DFT results

Crystal, Space group, System, Theory, Remark, Result, expt.
InN₃Sc₂, I4/mmm, -, PBE0, -, calculated energy band gap 2.36 eV, -
C₂TaV, P4/mmm, -, r2SCAN meta-GGA, -, DOS within ~0.2 eV of E_F 0.491 states/eV per atom; average Fermi velocity 5.356 10⁵ m/s, -
ordered Ga₀.₂₅Al₀.₇₅N, P3m1, -, GW (G₀W₀@PBEsol), -, calculated energy band gap 4.64 eV, "Ga0.25Al0.75N (alloy, wurtzite, P63mc): band gap = 5.25 eV (film, 300 K, deep-UV photoluminescence)"
N₃TaW₂, R32, "(0001) biaxial strain, ε_∥ = +3%, ε_⊥ = 0", DFT-LDA, -, DOS within ~0.2 eV of E_F 0.505 states/eV per atom, -
NbMoS3, P21/m, -, DFT (PBE), -, DOS within ~0.2 eV of E_F 0.366 states/eV per atom, -
ordered W₀.₅Mo₀.₅S₃, P4/mmm, -, PET-OMAD-S (machine-learned potential), -, bulk modulus K 96 GPa, -
ordered Ni₂Ge₀.₅Si₀.₅, Pmc2₁, -, r²SCAN+rVV10, -, DOS within ~0.4 eV of E_F 0.413 states/eV per atom, -
Zr3Ti2Si3, P63/mcm, -, r2SCAN meta-GGA, -, V/N 17.5 Å³/atom, -
MgCu4Sn, F-43m, "+2% uniaxial strain along [110], other dimensions held", PET-OMat-S (machine-learned potential), -, total energy per atom referenced to zero strain 3.111 meV atom⁻¹; applied uniaxial stress (σ > 0 for tension) 3.305 GPa, -
FeO₂Sr, P4/mmm, -, DFT (PBEsol), -, V/N 12.8 Å³/atom, volume = 13.84 Å³/atom (diffraction)
ordered SnS₀.₅Te₀.₅, P4/mmm, -, DFT (PBEsol), -, lowest optical phonon frequency at Γ (imaginary shown as negative) -102.1 cm-1, -
C₂Hf₄N₃Zr, Imm2, -, MACE-MPA-0 (machine-learned potential), -, lowest optical phonon frequency at Γ (imaginary shown as negative) 96.58 cm-1, -
C₇Si₅, Amm2, at a pressure of 2 GPa, r2SCAN meta-GGA, doubtful, DOS within ~0.4 eV of E_F 0.158 states/eV per atom, -
Mo (molybdenum), -, -, r²SCAN+rVV10, -, V/N 15.6 Å³/atom, volume = 15.59 Å³/atom (diffraction)
CuGd₂RhZn₂, Pnma, -, PBE+U, -, enthalpy of formation -0.48 eV atom⁻¹, -
InSe (indium monoselenide), -, "freestanding sheet, strained +2% along both in-plane axes", DFT-LDA, -, ionization energy 5.61 eV, -
ordered Ge₁.₅Si₁.₅N₄, C2, +0.5% [100] uniaxial strain, DFT (PBE), doubtful, direction-averaged hole mass m_h (harmonic mean) 1.422 m0, -
HfS₈SnZr₂, C2/m, "biaxial ε_∥ = -1.5%, (001) plane", DFT (PBE), -, V/N 23.5 Å³/atom, -
Ag₂NaPS₄, I4̄2m, -, DFT-LDA, -, direction-averaged hole mass m_h (harmonic mean) 0.611 m0, -
Sb₂Se₂Te, -, "freestanding sheet, ε_yy = +2.25%, other strain components zero, y in-plane and ⊥ shortest lattice vector", HSE06@PBE, -, calculated lowest direct bandgap 1.414 eV, -
ordered Mg₀.₅Zn₀.₅O, R3̄m, -, DFT (PBE), -, structural energy difference relative to the Pmn21 form 41.89 meV atom⁻¹, -
TiYAl2O6, Imm2, -, DFT (PBE), -, density ρ 4.754 g/cm³; average nearest-neighbor distance 1.934 Å; unit-cell parameter a 5.268 Å; unit-cell edge length b 7.444 Å; length of lattice vector c 5.108 Å; mean bond length between the Ti site and its 12 nearest neighbours 2.616 Å, -
Mo₄N₄Ta₃W, P4mm, "(001) biaxial strain, ε_∥ = +1.5%, ε_⊥ = 0", DFT (PBE), -, calculated energy band gap 0.00 eV, -
BaCdF₄, R3̄m, -, DFT-LDA, doubtful, direction-averaged hole mass m_h (harmonic mean) 5.073 m0, -
TiCl₄ (titanium tetrachloride), P2/c, -, rev-vdW-DF2, -, V/N 24.7 Å³/atom, "TiCl4 (P21/c): volume = 29.62 Å³/atom (150 K, diffraction)"
Ge₂Si₄W₃, Fmm2, "(010) biaxial strain, ε_∥ = +1.6%, ε_⊥ = 0", r2SCAN meta-GGA, doubtful, DOS within ~0.2 eV of E_F 0.103 states/eV per atom, -
TiMo3, Fm-3m, -, PET-OMat-S (machine-learned potential), -, bulk modulus K 214 GPa, -
calcite-type cadmium carbonate, -, "biaxial ε_∥ = -3.6%, (101̄0) plane", DFT (PBE), -, calculated energy band gap 2.70 eV, -
chalcopyrite copper gallium diselenide, I4̄2d, -0.5% [110] uniaxial strain, mBJ, -, calculated lowest direct bandgap 1.050 eV, CuGaSe2 (I-42d): band gap = 1.66 eV (bulk sample grown by CVD)
SiO₂ (silica), I4/mmm, -1% [100] uniaxial strain, non-SCC DFTB (tight binding), -, total energy per atom referenced to zero strain 0.141 meV atom⁻¹; applied uniaxial stress (σ > 0 for tension) -0.246 GPa, -
bcc tantalum, -, -, rev-vdW-DF2, -, DOS within ~0.2 eV of E_F 1.330 states/eV per atom; average Fermi velocity 6.009 10⁵ m/s, -
InGa2P2As, P3m1, at 2 GPa, r2SCAN meta-GGA, -, calculated lowest direct bandgap 0.785 eV, -